DFT results

Crystal	Space group	Case	Method	Remark	Result	measured
Ca₂AgO₆I	R3	under uniaxial strain of +4.5% in the [11̄00] direction, other dimensions fixed	GGA-PBEsol	-	mean distance to the nearest neighbour 2.031 Å; shortest distance from Ag to its first shell of neighbours 2.235 Å; longest distance from Ag to its first shell of neighbours 2.258 Å	-
In7P2As2Sb3	R3m	-	rSCAN	doubtful: it includes the strain energy of another functional's geometry	formation energy -0.3 eV per atom	-
SrSi2-type BaSi₂	-	-2% biaxial strain parallel to (111)	HISS	-	volume 24 Å³ per atom	unstrained BaSi2 (P-3m1): volume 25.20 Å³/atom (diffraction)
infinite-layer CaCuO₂	-	+3% biaxial (100) strain at constant perpendicular cell length	GGA-PBEsol	without LO-TO splitting	highest zone-center phonon 601 cm⁻¹	CaCuO2 (infinite-layer, P4/mmm): highest zone-centre phonon 573 cm⁻¹ (film, 300 K, infrared reflectivity)